Calculated properties

PBE predicts that CaZnPH (space group P4/nmm) has a mean atomic volume of 16.1 Å3/atom.
PBEsol+DMFT at 600 K, paramagnetic gives Ba2MnNbO6 (space group I4/mmm) (double counting: following, kelvin: 600) an Eg (DMFT, paramagnetic) of 1.8 eV, a DMFT long-time local moment along one axis in the paramagnetic state, maximum over sites of 3.9 μB and a largest unscreened (instantaneous) local moment along one axis within DMFT of 3.97 μB.
r2SCAN+U+rVV10 gives Rb2MnAuF8 (space group C2/m) a max. atomic moment of 3.22 μB, a spontaneous magnetization of 0.00 T and an energy of the lowest non-ferromagnetic order relative to the ferromagnetic state of -4 meV per magnetic atom.
HSE06 predicts that LaIrH6 (space group R-3m) has a calculated direct band gap of 3.30 eV and a calculated energy gap including spin-orbit interaction of 3.14 eV.
r2SCAN+U gives AgMoF8 (space group P21) a ρ of 3.55 g/cm3 and a ΔE vs. competing phases of 36 meV atom⁻¹.
r2SCAN predicts that LaMgAg2 (space group R-3m) has a mean atomic volume of 24.0 Å3/atom.
As measured, SbTeI (C2/m) has a formation enthalpy of -55.9 kJ/mol (at 298 K, by electromotive force measurements). r2SCAN+rVV10 gives SbTeI (space group P63mc) a formation energy of -0.26 eV atom⁻¹.
PBE predicts that Cs4ZrSe4 (space group P-421c) (NSP calculation) has a calculated direct band gap of 2.62 eV.
PBE gives NaAcCl4 (space group I41/a) a ρ of 3.68 g/cm3, a ΔE vs. competing phases of 14 meV atom⁻¹ and an E_coh of 4.04 eV atom⁻¹.
PBE predicts that BaMgPt (space group Pnma) has a modulus of rigidity of 17 GPa and a modulus of elasticity in tension of 44 GPa.
In the lab, CaO (Fm-3m) shows a smallest direct gap of 6.88 eV (NaCl structure, 2 K, at X). G₀W₀@HSE06 gives rock-salt CaO (space group Fm-3m) (start: HSE06) a min. Eg^dir (G0W0, HSE06 start) of 7.34 eV and a minimum direct gap minus fundamental gap (G0W0 on HSE06) of 0.46 eV.
r2SCAN with independent particles and HSE06's gap, where absorption reaches 1 per μm gives LaCu2BS4 (space group I-42m) (gap: HSE06, wavelength: 589, thickness: 500) a photon energy at which the absorption coefficient reaches 1 μm⁻¹ of 2.23 eV.
HSE06 gives TlOF (space group Imm2) a calculated bandgap of 1.04 eV.
r2SCAN predicts that ordered K0.5Na0.5F (space group Fd-3m) has a formation energy of -2.90 eV atom⁻¹.
r2SCAN+rVV10 predicts that Na3Sc3Zr2Se10 (space group Cm) has a ρ of 4.27 g/cm3, a ΔE vs. competing phases of 38 meV atom⁻¹ and an E_coh of 4.77 eV atom⁻¹.
G₀W₀@r2SCAN (with r2SCAN's spin-orbit coupling added) gives ordered Hg0.25Cd0.75Te (space group P-43m) a calculated minimum direct band gap (G0W0+SOC) of 0.99 eV and a lowest direct bandgap relative to the fundamental bandgap (one-shot GW with spin-orbit interaction) of 0.00 eV.
r2SCANh gives TlCrS2 (space group R-3m) a calculated direct band gap of 1.71 eV and a ρ of 6.41 g/cm3.
r2SCAN gives ScZrN2 (space group R-3m) a compression modulus of 237 GPa.
PBE gives Sc2HfO4S (space group P63/mmc) a modulus of rigidity of 76 GPa and a modulus of elasticity in tension of 197 GPa.
HSE06 predicts that LiF has a total magnetic moment per atom of 0.00 μ_B/atom.
r2SCAN gives TiIrGe (space group P-62m) (NSP calculation) a formation energy of -0.77 eV atom⁻¹.
HSE06 predicts that Tl2PdF6 (space group P-3m1) has a calculated bandgap of 3.07 eV.
r2SCAN predicts that Cs2TlAlH6 (space group Fm-3m) has a total magnetic moment per atom of 0.00 μ_B/atom.
HSE06+D3 predicts that PtTiSe4 (space group P2/m) has a formation energy of -0.78 eV atom⁻¹.
HSE06 predicts that Na2PtS3 (space group C2/m) has a formation energy of -0.82 eV atom⁻¹.
G₀W₀@r2SCAN predicts that Ba4S3Cl2 (space group R-3m) has an offset of the lowest direct bandgap above the fundamental bandgap in one-shot GW before excitonic corrections of 0.14 eV.
PBE gives Fe3Co4RhB2 (space group P4/mbm) a formation energy of -0.14 eV atom⁻¹.
HSE06 predicts that YZrO2N (space group R3m) has a calculated bandgap of 3.05 eV.
r2SCAN+rVV10 gives ordered Rb0.75K1.25Be2O3 (space group Pm) a formation energy of -2.33 eV atom⁻¹.
r2SCAN gives YMnBe (space group P63/mmc) a mean atomic volume of 19.2 Å3/atom.
r2SCAN gives SmAg5Sb2 (space group P4/nmm) a ρ of 9.09 g/cm3, a ΔE vs. competing phases of 18 meV atom⁻¹ and a total density of states (TDOS) at EF of 0.20 per eV per atom.
Measurements on Tl4V2O7 (phase not stated) find a density of 8.21 g/cm³ (292 K). r2SCAN predicts that Tl4V2O7 (space group P-3m1) has a ρ of 7.21 g/cm3, a ΔE vs. competing phases of -18 meV atom⁻¹ and an E_coh of 4.76 eV atom⁻¹.